Calculated properties

Compound & Space group & Case & Functional & Remark & Result & experiment \\
\hline
ordered Sn$_{0.75}$Ge$_{0.25}$O & C2/m, monoclinic & at 4.5 GPa & rev-vdW-DF2 & - & volume 15.5 Å³/atom & - \\
In$_2$SbBi & P4mm, tetragonal & -2.4% biaxial strain parallel to (110) & PBE+D3(BJ) & - & volume 27.9 Å³/atom & - \\
BiTaP$_2$Cl$_2$ & P$\bar{6}$m2, hexagonal & - & SCAN & - & theoretical band gap 0.00 eV & - \\
BPS4 & I222 & - & PBEsol+D3(BJ) & doubtful: it relaxed to a cell whose proportions differ from the given one's by over 8% & volume 19.4 Å³/atom & volume = 22.15 Å³/atom (diffraction) \\